Mo2MnMgO8 [P-1], 2 + 2 superlattice / GGA-PBEsol (remark: not the ground state) / average volume per atom 10.9 Å^3/atom
CoLaSiP [P4/nmm] / r²SCAN / average volume per atom 19.0 Å^3/atom
GaAlPt2NiTi [Pmm2], 2 + 2 superlattice / PET-OMat-S (machine-learned potential) / average volume per atom 14.5 Å^3/atom
InCdSbSe [R3m] / r²SCAN / average volume per atom 32.2 Å^3/atom
CsMnBr3 [P63/mmc] / PET-OMat-S (machine-learned potential) (remark: not the ground state) / average volume per atom 35.1 Å^3/atom [expt.: volume 32.76 Å³/atom (diffraction)]
CrMoB3 [C2/m], 2 + 2 superlattice / GGA-PBEsol / average volume per atom 8.5 Å^3/atom
Pt2Ag3Ti3 [R-3m], 1 + 1 superlattice / PET-MAD-S 1.6 (machine-learned potential) / average volume per atom 16.1 Å^3/atom
rock-salt TaC [Fm-3m] / PET-OMAD-S (machine-learned potential) / average volume per atom 10.9 Å^3/atom [expt.: volume 11.04 Å³/atom (diffraction)]
VTiB2 [Amm2], 1 + 1 superlattice / r²SCAN / average volume per atom 9.8 Å^3/atom
Y2Hf4C3N3 [P2/m], 1 + 1 superlattice / PET-OMat-S (machine-learned potential) / average volume per atom 13.1 Å^3/atom
Ti4GeB2P [P-6m2] / r²SCAN / average volume per atom 13.9 Å^3/atom
CoSi [Pnma] / r²SCAN / average volume per atom 11.3 Å^3/atom
CoNi [P4/mmm], 3 + 3 superlattice / MACE-MPA-0 (machine-learned potential) / average volume per atom 10.9 Å^3/atom
Nb3In [Pm-3n] / SG4 / average volume per atom 18.2 Å^3/atom [expt.: volume 18.64 Å³/atom (diffraction)]
ordered In2Se0.5S0.5 [R-3m], 2 + 2 superlattice / HSE / average volume per atom 26.7 Å^3/atom
PtPdFeMg [Pmmm], 1 + 1 superlattice / GGA-PBEsol / average volume per atom 14.4 Å^3/atom